First-principles data

- MnWV4 (#216): OFR2 DOS within ~0.2 eV of E_F 0.813 states/eV per atom, electron spin polarization in an energy window around E_F 66.67 %, maximum local spin moment 2.927 Bohr magnetons
- LiSr2CuO4 (P4/mmm): GGA-PBEsol (remark: doubtful) ε_∞ (isotropic average) 5.313, static refractive index n(0) averaged over directions 2.305
- Mn2FeGa (F-43m): revTPSS magnetic moment per atom 1.73 μB per atom [lab value: Mn2FeGa (tetragonal Heusler (D0_22-type), I4/mmm): saturation moment per atom = 0.1775 μB (5 K, magnetometry)]
- ordered BeSe0.5S0.5 (#74): DD-r2SCANH theoretical bandgap energy 4.82 eV
- TiZr2Si2 (P4/mbm): r²SCAN DOS within ~0.2 eV of E_F 0.919 states/eV per atom
- Mn3Si2Al (Cmmm), on the lattice of Mn3Ga2Al: GGA-PBEsol magnetic moment per atom 1.00 μB per atom
- NaPt2Te3 (R-3m): r2SCAN+SOC theoretical smallest direct gap 0.327 eV
- AlPS4 (I-4), -3% biaxial strain in the (001) plane, other dimensions held: GGA-PBEsol theoretical smallest direct gap 2.438 eV